Simulation summary

| Formula | Symmetry | System | Theory | Remark | Result | observed |
|---|---|---|---|---|---|---|
| V$_{4}$TeSe | Imma, No. 74 | - | optB88-vdW | doubtful: it includes the strain energy of another functional's geometry | energy of formation -0.28 eV per atom | - |
| Ba$_{2}$CN$_{2}$Br$_{2}$ | C2/m, No. 12 | biaxially strained by -1.5% in the (001) plane, cell otherwise fixed | DFT-HSE06 | - | calculated smallest direct gap 5.308 eV | - |
| Co$_{5}$Li | P4/mmm, No. 123 | - | PET-OMat-S (machine-learned potential) | - | volume 11.3 Å³ per atom | - |
| ZnHg$_{4}$Se$_{5}$ | I$\bar{4}$, No. 82 | - | DFT-HSE06 | - | energy of formation -0.42 eV per atom | - |
| MgPtH$_{4}$ | Immm, No. 71 | - | DFT-HSE06 | - | calculated band gap 0.00 eV | - |
| Ta2NbRh9 | P-3m1 | - | optB88-vdW | - | density of states within about 0.4 eV of the Fermi level 0.617 states/eV per atom | - |
| Zr$_{6}$InGa$_{2}$N$_{3}$ | C2/m, No. 12 | - | optB86b-vdW | - | density of states within about 0.4 eV of the Fermi level 0.403 states/eV per atom | - |
| TaN2F4 | P-1 | - | HSE12s | - | calculated band gap 0.00 eV | - |
| NiCu$_{5}$Sn$_{2}$ | Amm2, No. 38 | - | DFT-PBEsol | - | density 9.415 g/cm³; mean distance to the nearest neighbour 2.567 Å; lattice constant a 4.274 Å; lattice constant b 5.359 Å; lattice constant c 9.452 Å; mean distance from the Ni site to its 12 nearest neighbours 2.665 Å | - |
| Mg2Zn3O5 | Cm | - | DFT-HSE06 | - | calculated smallest direct gap 3.286 eV | Zn0.6Mg0.4O (alloy, wurtzite, P63mc): optical gap 4.35 eV (film, 298 K, approximate, excitonic absorption edge, barrier layers, optical transmittance) |
| SiCO$_{4}$ | P1, No. 1 | - | MACE-MPA-0 (machine-learned potential) | - | energy of formation -1.92 eV per atom | - |
| Hf3TiRh2 | P4mm | -0.75% biaxial strain in the (001) plane | DFT-HSE06 | - | density of states within about 0.2 eV of the Fermi level 0.383 states/eV per atom; energy relative to the unstrained cell 1.652 meV/atom; mean in-plane stress, positive in tension -2.044 GPa | - |
| RbInSe | Cmcm, No. 63 | ε_[010] = -1%, uniaxial | DFT-r2SCAN | - | energy relative to the unstrained cell 0.480 meV/atom; uniaxial stress, positive in tension -0.459 GPa | - |
| Sb$_{2}$Te$_{3}$ (antimony(III) telluride) | C2/m, No. 12 | - | TPSSh | - | calculated band gap 0.48 eV | Sb2Te3 (R-3m): band gap 0.28 eV |
| TaFeIr$_{2}$ | I$\bar{4}$m2, No. 119 | - | WC | not the ground state | density of states within about 0.2 eV of the Fermi level 1.115 states/eV per atom; mean Fermi velocity 2.451 10⁵ m/s; spin polarisation near the Fermi level 2.52 %; largest spin moment on one atom 2.130 μB | - |
| ZnAlSbTe | R3m | +2% uniaxial strain along [1-100] | DFT-PBEsol | doubtful | mean electronic relative permittivity 10.59; long-wavelength refractive index (mean over directions) 3.254 | - |
| CrIn$_{4}$ | Im$\bar{3}$m, No. 229 | - | PBEsol+DMFT | - | largest lasting moment of a d shell in the paramagnet 0.556 μB; largest instantaneous moment of a d shell 2.261 μB; mass enhancement of the quasiparticles 1.639 | - |
| Rb2PdClF2Br | Amm2 | - | DFT-PBEsol | doubtful | mean electron mass 0.82 electron masses | - |
| MgZnTl$_{2}$F$_{6}$ | Fm$\bar{3}$m, No. 225 | - | DD-PBE0 | - | calculated smallest direct gap 6.292 eV | - |
| BeCdGe2Bi4 | I-4 | - | PET-OMat-S (machine-learned potential) | - | shear modulus (Hill average) 15.47 GPa; Young's modulus (Hill average) 40.91 GPa; elastic constant C11 49.98 GPa; elastic constant C12 32.76 GPa; elastic constant C13 31.56 GPa; elastic constant C33 53.76 GPa | - |
| Sc3Al2N5 | C2/m | - | GW (G₀W₀@r2SCAN) | - | calculated smallest direct gap 2.811 eV | - |
| CdY$_{2}$Ag | P4/mmm, No. 123 | (001)-plane biaxial strain: -2.4% | HISS | - | volume 25.0 Å³ per atom | - |
| Ni$_{4}$SnSiO$_{8}$ | F$\bar{4}$3m, No. 216 | at p = 8 GPa | DFT-PBEsol | - | largest spin moment on one atom 1.551 μB | - |
| Ti$_{3}$AuAl$_{2}$ | P4/mmm, No. 123 | - | EAM (force field) | without LO-TO splitting | top optical phonon 269 cm⁻¹ | - |